First-principles data

When a (11-20) slab of Sr2N (R-3m, no. 166) (d_slab = 3.8 Å) is calculated with r2SCAN+D3(BJ), the WF is 1.81 eV. We ran GGA-PBEsol on the (10-10) surface of CoCu (P63/mmc) (6.4 Å film) and found that its WF is 4.90 eV. We ran LDA on a (10-10) slab of TiMoN2 (P-3m1, no. 164) (d_slab = 9.7 Å) and found that its WF is 4.50 eV. When a (100) slab of Ga2AlNAs2 (I-4m2, no. 119) (d_slab = 7.5 Å) is calculated with GGA-PBE, the WF is 4.70 eV. When a (001) slab of rock-salt InN (Fm-3m, no. 225) (d_slab = 18.6 Å) is calculated with GGA-PBEsol (remark: doubtful), the WF is 4.28 eV. We ran GGA-PBE on a (111) slab of W3Ni (Pm-3m, no. 221) (d_slab = 11.2 Å) and found that its WF is 5.01 eV. We ran GGA-PBEsol on a (010) slab of Ta3CN2 (Amm2, no. 38) (d_slab = 4.5 Å) and found that its WF is 4.67 eV. As measured, PdSe2 (puckered pentagonal layered, Pbca) has a work function of 4.88 eV (film, 20 layers, Kelvin probe force microscopy). We ran GGA-PBE on a (100) slab of orthorhombic PdSe2 (d_slab = 6.3 Å) and found that its WF is 5.12 eV. We ran vdW-DF-C09 on a (100) slab of Ta4NbC5 (C2/m, no. 12) (d_slab = 13.7 Å) and found that its WF is 4.06 eV. We ran GGA-PBEsol on a (11-20) film of AuAg (about 7 Å thick, with Zn for the outermost Ag) and found that its WF is 4.51 eV. When a (010) slab of RhSi (P21/c, no. 14) (d_slab = 9.2 Å) is calculated with RPBE, the WF is 4.36 eV. We ran WC on the (100) surface of PtPdGeSi (Pmn21) (7.2 Å film) and found that its WF is 4.66 eV.